Computed values

HSE06 predicts that HgPbCdMgSe4 in I-4, tetragonal has a mean atomic volume of 30.9 Å³/atom.

MEAM (force field) predicts that Pt3Co in Pm-3m, cubic (+2% equibiaxial strain in (110)) has a mean atomic volume of 14.6 Å³/atom. Experiment gives unstrained Pt3Co (Pm-3m) a volume of 14.06 Å³/atom (diffraction).

r2SCAN+D3(BJ) gives C6H11Cl3O2 in P2_1/c, monoclinic (at 1 GPa) a mean atomic volume of 9.3 Å³/atom. In the lab, C6H11Cl3O2 (P21/c) at ambient pressure shows a volume of 10.45 Å³/atom (223 K, diffraction).

PBEsol gives Ti6O in P-31m, trigonal a mean atomic volume of 14.8 Å³/atom. In experiments on it, the volume is 15.43 Å³/atom (diffraction).

r2SCAN predicts that Sn2InAg12 in I4/m, tetragonal has a mean atomic volume of 18.4 Å³/atom.

PBEsol gives NiCrSi in Pnma, orthorhombic (ferromagnetic alignment) a mean atomic volume of 11.5 Å³/atom.

PET-OMat-S (machine-learned potential) predicts that SnPtCa in P2_13, cubic has a mean atomic volume of 26.5 Å³/atom.

r2SCAN+rVV10 predicts that tin monoxide in Pmn2_1, orthorhombic has a mean atomic volume of 18.9 Å³/atom. Measurements on SnO (P4/nmm) find a volume of 17.48 Å³/atom (diffraction).

SCAN+rVV10 predicts that Ir10NbZr in C2/m, monoclinic has a mean atomic volume of 14.3 Å³/atom.

PET-OMat-S (machine-learned potential) predicts that Ni2Co9Fe in P3m1, trigonal has a mean atomic volume of 10.9 Å³/atom.

PBEsol gives ScSmSi in I4/mmm, tetragonal (+1.2% equibiaxial strain in (100)) a mean atomic volume of 23.8 Å³/atom. Experimentally, unstrained ScSmSi (I4/mmm) has a volume of 23.48 Å³/atom (diffraction).

PET-MAD-S 1.6 (machine-learned potential) gives Y3Pt in Cmcm (at 6 GPa) a mean atomic volume of 25.1 Å³/atom.

PBEsol gives InCd2LiSe4 in I-42m, tetragonal (-3% equibiaxial strain in (001)) a mean atomic volume of 26.5 Å³/atom.

rSCAN gives CuMg3N in Pm-3m, cubic a mean atomic volume of 14.7 Å³/atom.

PET-OMat-S (machine-learned potential) predicts that Ti4Zr3HfGe4 in Amm2, orthorhombic (-3.6% equibiaxial strain in (010)) has a mean atomic volume of 17.1 Å³/atom.

rigid-ion Morse (force field) gives barium zincate in P3_121, trigonal a mean atomic volume of 17.1 Å³/atom. When it is measured, the volume is 17.00 Å³/atom (diffraction).